Simulation summary

At the r²SCAN+rVV10 level, the (001) surface of AgGa(SeO4)2 in C2/m shows an ionization potential (IP) of 6.15 eV.
According to DFT-r2SCAN, the hafnium titanium nitride HfTi3N4 in Cmmm has a net magnetic moment μ of 0.00 μB/atom.
According to DFT-r2SCAN, C14 WBe2 has a net magnetic moment μ of 0.00 μB/atom.
According to DFT-r2SCAN, the Y-Cu-Bi compound Y12Cu5Bi in Immm has a density of 5.60 g/cm3, an energy relative to competing phases of 22 meV/atom, a cohesive energy (E_coh) of 4.21 eV per atom and a Fermi-level density of states of 0.83 per eV per atom.
At the G0W0 with the Bethe-Salpeter equation (from r²SCAN) level, Zn3WN4 in Pmn21 shows a lowest zero-momentum exciton energy EX (G0W0/BSE) of 3.75 eV and a theoretical Eb of the optical-gap exciton of 0.27 eV.
At the r²SCAN+rVV10 level, the thallium sulfide Tl3S2 in P21/m shows a cell volume per atom of 28.6 Å³/atom.
According to r²SCAN+rVV10, monoclinic arsenic(III) selenide has a cell volume per atom of 26.2 Å³/atom. As measured, As2Se3 (P21/c) has a volume of 25.62 Å³/atom (diffraction).
According to DFT-r2SCAN, the zinc zirconium nitride ZnZr6N3 in P21/m has a net magnetic moment μ of 0.00 μB/atom.